Ti (space group P6₃/mmc), (01-16)-oriented surface, unreconstructed, vicinal to (0001); GGA-PBEsol (remark: not checked against measurements); vacuum work function 3.93 eV [measured: Ti (hcp, P63/mmc): work function = 4.33 eV]
Co-doped Ir(111) with 0.25 ML Co substituted in the surface layer; RPBE (remark: the added element's arrangement is assumed); vacuum work function 5.21 eV
TiSi (space group Pnma), (011) surface, outer planes as cut: Si2/Si2/Ti2/Ti2 at depths of 0.0/0.6/1.4/2.1 Å, axes: 6.5 × 3.6 × 5.0 Å; rev-vdW-DF2 (remark: not checked against measurements); vacuum work function 5.13 eV
Ni-doped Cu(100) with 0.25 ML Ni substituted in the surface layer; GGA-PBEsol (remark: the added element's arrangement is assumed); vacuum work function 4.77 eV
CoSi2 (space group Fm-3m), (221) surface, outer planes as cut: Si2/Co/Si2/Co at depths of 0.0/0.4/0.9/1.3 Å; optB88-vdW//rev-vdW-DF2 (remark: not checked against measurements); vacuum work function 5.23 eV [measured: CoSi2 (Fm-3m): work function = 4.77 eV (photoemission in ultrahigh vacuum)]
Mo(110), with half a layer of O in threefold hollows (2×1); PBEsol on r²SCAN+rVV10 geometries; vacuum work function 5.16 eV
CuAl (space group C2/m), (110)-oriented surface, outer planes as cut: Cu/Al/Al/Al at depths of 0.0/0.5/0.9/1.4 Å, axes: 12.1 × 4.1 × 6.9 Å; RPBE//rev-vdW-DF2 (remark: not checked against measurements); vacuum work function 4.21 eV
Ag-doped W(110) with 0.25 ML Ag substituted in the surface layer; r²SCAN+rVV10 (remark: the added element's arrangement is assumed); vacuum work function 4.97 eV
WSi₂ (space group I4/mmm), (101)-oriented surface, outer planes as cut: W/Si/Si/W at depths of 0.0/1.0/2.0/3.0 Å, axes: 3.2 × 3.2 × 7.9 Å; rev-vdW-DF2 (remark: not checked against measurements); vacuum work function 4.24 eV [measured: WSi2 (I4/mmm): work function = 4.7 eV (300 K)]
NiAl (space group Pm-3m), (3 2 -1) facet, unreconstructed, vicinal to (110); r²SCAN+rVV10 on rescaled PBEsol geometries (remark: not checked against measurements); vacuum work function 4.68 eV
ZrAl₃ (space group I4/mmm), (112)-oriented surface, outer planes as cut: AlZr/Al2/AlZr/Al2 at depths of 0.0/0.7/1.3/2.0 Å, axes: 4.0 × 4.0 × 17.3 Å; r²SCAN+rVV10//rev-vdW-DF2 (remark: not checked against measurements); vacuum work function 4.09 eV [measured: ZrAl3 (phase not stated): work function = 3.31 eV (1400 K, approximate)]
PtSi (space group Pnma), (110)-oriented surface, outer planes as cut: Si/Si/Pt2/Si at depths of 0.0/0.4/1.0/1.5 Å, axes: 5.7 × 3.6 × 6.0 Å; optB88-vdW//rev-vdW-DF2 (remark: not checked against measurements); vacuum work function 4.89 eV [measured: PtSi (Pnma): work function = 5.4 eV (approximate mid-value of reported values)]